First-principles data

[r²SCAN] tetragonal MnTiH in P4/mmm, (113)-oriented surface: surface energy γ = 2.07 J/m2
[r²SCAN] triclinic SbO2 in P-1: volume = 17.7 Å^3/atom; vs measured: SbO2 (Pna21): volume = 12.90 Å³/atom (diffraction)
[derived from the RPA on the spins' coupling (on r²SCAN+U's orbitals)] orthorhombic H3O2FeAs2F12 in Pnma: EFM − E_AFM for the lowest antiparallel configuration (RPA) = 229 meV per magnetic atom
[HSE06] triclinic TiAl2Mn5K3O16 in P1: calculated bandgap energy = 2.03 eV
[r²SCAN+rVV10] wurtzite AlAs, nonmagnetic calculation: calculated minimum direct band gap = 2.30 eV; vs measured: AlAs (cubic, F-43m): smallest direct gap = 2.95 eV
[r²SCAN] W7Si3 in P63/mmc: ΔEf = 0.13 eV atom⁻¹
[r²SCAN+U] rhombohedral V2Fe3RbO10 in R3: volume = 15.3 Å^3/atom
[r²SCAN] Mn3Fe in Immm, (112) surface: E_vac − EF = 4.62 eV
[r²SCAN] triclinic VCrCoCaSe6 in P1 (remark: the magnetic order is undecided): largest site-resolved magnetic moment = 3.02 μ_B, saturation magnetization = 0.23 T, abs(P(EF)) = 50 %, magnetic energy difference ΔE = E_other − EFM (lowest-energy other order) = 0.0 meV per magnetic atom
[r²SCAN] monoclinic Mn2NbZrB8 in P2/m: G-modulus = 190 GPa, elastic modulus = 451 GPa
[r²SCAN] orthorhombic Nb5Si2 in Cmmm: net magnetic moment μ = 0.00 Bohr magnetons per atom
[r²SCAN] orthorhombic CoYC in Cmcm: ΔEf = -0.18 eV atom⁻¹